First-principles data

tetrataenite (FeNi), +3% equibiaxial strain in (100) | DFT-PBEsol | unit-cell parameter c: 3.639 angstrom | density ρ: 8.454 g/cm3 | average nearest-neighbor distance: 2.433 angstrom | minimum first-shell coordination distance d_min of Ni: 2.433 angstrom | longest Ni–neighbour distance in the first coordination sphere: 2.541 angstrom | out-of-plane strain normal to (100): -1.395 %; vs measured: unstrained FeNi (tetrataenite, P4/mmm): density 8.275 g/cm³ (calculated from cell); unstrained FeNi (tetrataenite, tetraauricupride type, P4/mmm): a = 2.533, c = 3.582 Å (primitive tetragonal cell, Z=1)
AlGa5InSb7 [R3m], +0.8% equibiaxial strain in (10-10) | DFT-PBE | unit-cell parameter c: 76.76 angstrom | density ρ: 5.091 g/cm3 | average nearest-neighbor distance: 2.714 angstrom | minimum first-shell coordination distance d_min of In: 2.802 angstrom | longest In–neighbour distance in the first coordination sphere: 2.872 angstrom | out-of-plane strain normal to (10-10): -0.490 %
GeSiO4 [I-4], -2.4% equibiaxial strain in (110) | DFT-r2SCAN | unit-cell parameter c: 7.280 angstrom | density ρ: 3.083 g/cm3 | average nearest-neighbor distance: 1.640 angstrom | minimum first-shell coordination distance d_min of Si: 1.620 angstrom | longest Si–neighbour distance in the first coordination sphere: 1.621 angstrom | out-of-plane strain normal to (110): 1.193 %
PbSiGe2 [P-4m2], ε_[100] = +1.2%, uniaxial | DFT-PBEsol | unit-cell parameter c: 5.984 angstrom | density ρ: 6.083 g/cm3 | average nearest-neighbor distance: 2.511 angstrom | minimum first-shell coordination distance d_min of Si: 2.451 angstrom | longest Si–neighbour distance in the first coordination sphere: 2.462 angstrom | mean lateral strain ε_lat: -0.289 %
InScYN3 [P3m1], -0.8% equibiaxial strain in (10-10) | DFT-PBEsol | unit-cell parameter c: 7.886 angstrom | density ρ: 6.424 g/cm3 | average nearest-neighbor distance: 2.292 angstrom | minimum first-shell coordination distance d_min of In: 2.310 angstrom | longest In–neighbour distance in the first coordination sphere: 2.370 angstrom | out-of-plane strain normal to (10-10): 0.504 %
MnCuP [P4/nmm], ε_[100] = +2.4%, uniaxial | DFT-PBE | unit-cell parameter c: 6.143 angstrom | density ρ: 6.527 g/cm3 | average nearest-neighbor distance: 2.307 angstrom | minimum first-shell coordination distance d_min of Mn: 2.249 angstrom | longest Mn–neighbour distance in the first coordination sphere: 2.249 angstrom | mean lateral strain ε_lat: -0.519 %
ZrTiCN [P4/mmm], ε_[100] = +3%, uniaxial | DFT-r2SCAN | unit-cell parameter c: 4.413 angstrom | density ρ: 5.910 g/cm3 | average nearest-neighbor distance: 2.207 angstrom | minimum first-shell coordination distance d_min of N: 2.207 angstrom | longest N–neighbour distance in the first coordination sphere: 2.293 angstrom | mean lateral strain ε_lat: -0.587 %
cinnabar (HgS) | PBE+D3(BJ) | unit-cell parameter c: 9.510 angstrom | density ρ: 8.112 g/cm3 | average nearest-neighbor distance: 2.410 angstrom | minimum first-shell coordination distance d_min of Hg: 2.410 angstrom | longest Hg–neighbour distance in the first coordination sphere: 2.410 angstrom; vs measured: a = 4.15, c = 9.51 Å (cinnabar), density 8.2 g/cm³ (cinnabar)
AuInCu6S4 [R-3] | DFT-PBEsol (remark: doubtful) | unit-cell parameter c: 20.48 angstrom
Ga6InAlAs8 [I-42m], ε_[100] = +1%, uniaxial | DFT (LDA) | unit-cell parameter c: 22.61 angstrom | density ρ: 5.270 g/cm3 | average nearest-neighbor distance: 2.448 angstrom | minimum first-shell coordination distance d_min of Al: 2.437 angstrom | longest Al–neighbour distance in the first coordination sphere: 2.437 angstrom | mean lateral strain ε_lat: -0.315 %
BaTe3 [P-421m], +2.4% uniaxial strain along [100] | DFT-PBEsol | unit-cell parameter c: 4.237 angstrom | density ρ: 6.425 g/cm3 | average nearest-neighbor distance: 3.143 angstrom | mean lateral strain ε_lat: -0.789 %; vs measured: unstrained BaTe3 (P-421m): a = 7.915, c = 4.43 Å
GaCuBaP2 [I-4m2], ε_[100] = +1%, uniaxial | DFT-PBEsol | unit-cell parameter c: 12.96 angstrom | density ρ: 5.575 g/cm3 | average nearest-neighbor distance: 2.597 angstrom | minimum first-shell coordination distance d_min of Ga: 2.423 angstrom | longest Ga–neighbour distance in the first coordination sphere: 2.436 angstrom